Calculated properties

## ordered ScIn0.5Ga0.5O3 (P-3m1)
PBEsol results
electron band mass: 0.29 m₀

## zinc-blende GaP (F-43m)
WC results
calculated E_g (direct): 1.633 eV
experiment: smallest direct gap 2.78 eV (zincblende, 300 K)

## B20 MnSi (P213)
r2SCAN results
calculated band gap E_g: 0.00 eV
experiment: band gap 0 eV (a metal, no gap)

## Cs4BiTaCl12 (R-3m), +1% (0001) biaxial strain
PBE results
directional harmonic mean hole mass ⟨1/m_h*⟩⁻¹: 3.547 m₀
strain energy E_s: 0.247 meV/atom
average in-plane stress (tensile positive): 0.104 GPa

## MoN (I4/mmm)
PBE+D3(BJ) results
E_form: -0.19 eV per atom
experiment: MoN (phase not stated): formation enthalpy -17 kcal/mol

## ordered In0.5Al0.5Sb (I-42d)
PET-MAD-S 1.6+D3(BJ) (machine-learned potential) results
remark: without LO-TO splitting
highest phonon wavenumber at q = 0 (without LO–TO splitting): 315 1/cm

## PdTa2S5Se, 2D sheet, +3% uniaxial strain along the shortest lattice vector
RPBE results
remark: doubtful
electron work function: 5.39 eV

## Au2MgInSn (P-6m2)
MACE-MPA-0 (machine-learned potential) results
remark: without LO-TO splitting
highest phonon wavenumber at q = 0 (without LO–TO splitting): 192 1/cm

## Y2In2AlN5 (Imm2), 6 GPa
PBE results
remark: doubtful
directional harmonic mean hole mass ⟨1/m_h*⟩⁻¹: 0.568 m₀

## CoNiCu2 (Pmm2), +2% uniaxial strain along [100]
PBE results
remark: doubtful
average Poisson strain: -0.678 %

## HfNb2TaC4 (R3m)
r2SCAN results
E_form: -0.85 eV per atom

## In (P6/mmm)
TPSS results
D(E) averaged from about 0.4 eV below to about 0.4 eV above E_F: 0.545 states/eV per atom

## 4H-SiC (P6_3mc), +0.75% (0001) biaxial strain
non-SCC DFTB (tight binding) results
strain energy E_s: 1.897 meV/atom
average in-plane stress (tensile positive): 3.727 GPa

## AgAl (P-6m2), +2.4% biaxial strain in the (0001) plane
r²SCAN+D3(BJ) results
V/N: 16.6 Å³ per atom
experiment: unstrained AgAl (R-3m): volume 17.18 Å³/atom (diffraction)

## HfGeO4 (I-4m2)
PBE results
E_form: -2.44 eV per atom

## Hf2CoNiSi2 (R3m)
PET-OMat-S (machine-learned potential) results
elastic constant C44: 80.92 GPa
ν (Hill average): 0.290
aggregate compressional wave velocity V_P: 5.237 km/s
S-wave velocity of the polycrystalline material: 2.846 km/s
elastic-constant Debye temperature T_D: 374.7 K